crystal & space group & functional & compression modulus [GPa] & observed \\
\hline
In3GaAl2Sb6 & Pmm2 & DFT (PBEsol) & 48 & - \\
Sc6HfZrCu4 & I4/mmm & PET-OMat-S (machine-learned potential) & 80 & - \\
La2InCu & Fm-3m & HSE06 hybrid DFT & 49 & - \\
Fe2CoPd3 & P2/m & EAM (force field) & 183 & - \\
Lu4PAsBiSb & P2/m & HSE06 hybrid DFT & 74 & - \\
Cs2Bi2O5 & P1 & MACE-MPA-0+D3(BJ) (machine-learned potential) & 24 & - \\
LuCuO2 & P63/mmc & DFT (PBEsol) & 135 & - \\
Ti3Cu2Pd & P4/mmm & DFT (PBEsol) & 152 & - \\
MgSO4 & Pmn21 & DFT (PBEsol) & 78 & MgSO4 (Cmcm): bulk modulus 64.11 GPa (neutron powder diffraction to 6.4 GPa at room temperature) \\
MgInF6 & Fm-3m & HSE06 hybrid DFT & 71 & - \\
Ti5WAu2 & P-4m2 & DFT (PBEsol) & 176 & - \\
ordered ZrTe0.75S0.25 & Pm & HSE06 hybrid DFT & 94 & - \\
Rb2AuI & P4/mmm & PET-OMat-S (machine-learned potential) & 11 & - \\
Rh2PdZn3 & P4/mmm & DFT (PBEsol) & 189 & - \\
InVO2 & R-3m & HSE06 hybrid DFT & 149 & - \\
Cs2AgRhCl6 & Fm-3m & PET-MAD-S 1.6 (machine-learned potential) & 34 & - \\
MgNiGa & I4mm & r2SCAN meta-GGA & 90 & - \\
K2HfI6 & R-3 & rVV10 & 15 & - \\
Cd3InGa2Sb3S3 & Cm & MACE-MPA-0 (machine-learned potential) & 45 & - \\
MgIrCuGa & F-43m & DFT (PBEsol) & 151 & - \\
NaCuF2 & R-3m & DFT (PBEsol) & 38 & - \\
ordered Sr0.25Ba0.75S & P4/mmm & DFT (PBEsol) & 48 & - \\
Zn4SeS2Te & Cm & Stillinger-Weber (force field) & 86 & - \\
TiMoN2 & Pnnm & DFT (PBEsol) & 336 & - \\
SrMgScPt2 & I-4m2 & DFT (PBEsol) & 83 & - \\
ordered MoTe0.5Se1.5 & C2/m & rVV10 & 46 & - \\
YCo3NiSn & P2/m & PET-OMat-S (machine-learned potential) & 113 & - \\
BeHg4Se5 & I-4 & PET-OMat-S+D3(BJ) (machine-learned potential) & 53 & - \\
Na2AlGaS4 & I-4 & PET-OMat-S (machine-learned potential) & 36 & - \\
beta-cristobalite SiO2 & I-42d & DFT (PBEsol) & 22 & SiO2 (phase not stated): bulk modulus 38 GPa (silica) \\
K2Ca2SbBi & P4mm & DFT (PBEsol) & 19 & - \\
LiRhS2 & R-3m & DFT (PBEsol) & 73 & - \\